Simulation summary

Task: estimate the PET-OMAD-S (machine-learned potential) result for Cd6 S1 Se5 [Cm].
Answer: ΔH_f -0.57 eV per atom

Q: What does r²SCAN give for Na1 Sb2 [C2/m] (remark: doubtful: the gap is so narrow that the bands may be crossed or inverted)?
A: The computed direct band gap is 0.958 eV.

Task: estimate the GGA-PBE result for O2 Ti1 [R32].
Answer: theoretical density 1.888 g/cm^3, mean nearest-neighbor separation 1.825 Å, unit-cell parameter a 8.995 Å, cell length c 9.023 Å and average distance from the Ti site to its 4 nearest neighbors 1.825 Å
In the lab, O2 Ti1 (rutile, P42/mnm) shows a density of 4.3 g/cm³ (specific gravity).

Task: estimate the GGA-PBEsol result for Co1 Ni3 [R-3m] (-1% [0001] uniaxial strain).
Answer: unit-cell parameter a 2.449 Å, cell length c 23.81 Å, theoretical density 9.464 g/cm^3, mean nearest-neighbor separation 2.431 Å, shortest Co–neighbor distance in the first coordination shell 2.426 Å and longest Co bond length in the first coordination shell 2.449 Å

Q: What does MACE-MPA-0 (machine-learned potential) give for Al2 Nb1 O8 Ta1 [Pnc2]?
A: The arithmetic mean of the Voigt and Reuss shear moduli is 107.4 GPa, the VRH Young's modulus is 276.6 GPa, the ν (Hill average) is 0.287, the polycrystalline longitudinal sound velocity is 7.703 km/s, the transverse sound velocity v_t of the polycrystalline aggregate is 4.208 km/s and the Debye temperature (elastic) is 640.1 K.

Q: What does GGA-PBEsol give for L12 AuCu3 [Pm-3m] (+1% uniaxial strain along [001])?
A: The theoretical density is 12.55 g/cm^3, the mean nearest-neighbor separation is 2.615 Å, the shortest Au–neighbor distance in the first coordination shell is 2.615 Å, the longest Au bond length in the first coordination shell is 2.634 Å and the average strain perpendicular to the loading direction is -0.406 %.

Task: estimate the r²SCAN result for Sr2AlBiO6 [Fm-3m].
Answer: m_e* 0.21 m_0

Task: estimate the r²SCAN result for Cr4 I4 O1 S3 [Pmm2].
Answer: maximum site-projected spin moment 3.104 μB

Task: estimate the MACE-MPA-0 (machine-learned potential) result for TiNiCuAl [P4mm].
Answer: volume 13.4 Å³ per atom

Q: What does PET-OMat-S (machine-learned potential) give for Pb1 Se2 Sn1 [R-3m]?
A: The volume is 28.9 Å³ per atom.

Q: What does GGA-PBEsol give for Hf2 O8 Ti1 Zr1 [Cmmm] (-1.2% equibiaxial strain in (010))?
A: The lowest zone-center optical phonon frequency (negative if imaginary) is 76.48 cm^-1, the one-third of the trace of the high-frequency dielectric tensor is 5.505 and the mean long-wavelength refractive index is 2.346.

Task: estimate the r²SCAN result for ScAu2FeO4 [P-3m1] (remark: not the ground state; doubtful: it includes the strain energy of another functional's geometry).
Answer: ΔH_f -1.74 eV per atom

Q: What does DFT-LDA give for W2MoSi6 [C222] (+0.5% biaxial strain in the (001) plane) (remark: doubtful: it includes the strain energy of another functional's geometry)?
A: The strain energy is 2.696 meV per atom.

Q: What does rev-vdW-DF2 give for Hf1 Nb1 Te4 [P-6m2]?
A: The ΔH_f is -0.54 eV per atom.

Task: estimate the GGA-PBEsol result for Co1 Pt3 Si4 [P21/m] (+3% equibiaxial strain in (010)).
Answer: density of states N(E) averaged over approximately E_F ± 0.4 eV 0.279 states/eV per atom, strain energy 18.98 meV per atom and mean in-plane stress σ_∥ (positive = tensile) 6.696 GPa

Q: What does SevenNet-0 (machine-learned potential) give for Hf1 Mg1 O6 Sr1 Ti1 [F-43m]?
A: The volume is 12.8 Å³ per atom.

Q: What does GGA-PBE give for tetragonal SrZrO3 [I4/mcm] (-3% [110] uniaxial strain)?
A: The volume is 13.9 Å³ per atom.
Experiment gives unstrained SrZrO3 (Pnma) a volume of 13.79 Å³/atom (diffraction).

Task: estimate the r²SCAN result for Ag1 Br5 Li4 [R-3m] (same cell size and shape as Li4AgCl5).
Answer: m_e* 0.55 m_0

Q: What does vdW-DF-C09 give for Mn1 S3 Sb1 [R-3] ((0001) biaxial strain, ε_∥ = -2.4%, ε_⊥ = 0) (remark: doubtful: the gap is so narrow that the bands may be inverted)?
A: The hole eff. mass (directional harmonic avg.) is 1.306 m_0.

Task: estimate the r²SCAN result for C5 Pb1 Si4 [I-4m2].
Answer: volume 11.7 Å³ per atom

Q: What does GGA-PBE give for Eu2GaAl3 [R-3m] (remark: doubtful)?
A: The density of states N(E) averaged over approximately E_F ± 0.2 eV is 1.115 states/eV per atom and the electron spin polarization in an energy window around E_F is 61.87 %.

Task: estimate the r²SCAN result for LaZnSbO [P4/nmm].
Answer: arithmetic mean of the Voigt and Reuss shear moduli 15.89 GPa, VRH Young's modulus 44.14 GPa, elastic constant C11 149.0 GPa, elastic constant C12 33.47 GPa and elastic constant C13 40.60 GPa

Q: What does GGA-PBE give for Ag2 Cu1 Sn1 [P21/m] (remark: doubtful: the k-mesh, or the interpolation on it, may be too coarse)?
A: The density of states N(E) averaged over approximately E_F ± 0.2 eV is 0.262 states/eV per atom.

Q: What does GGA-PBE give for Ge1 O4 Sn1 [Pmn21] (-3% equibiaxial strain in (010))?
A: The computed direct band gap is 1.212 eV.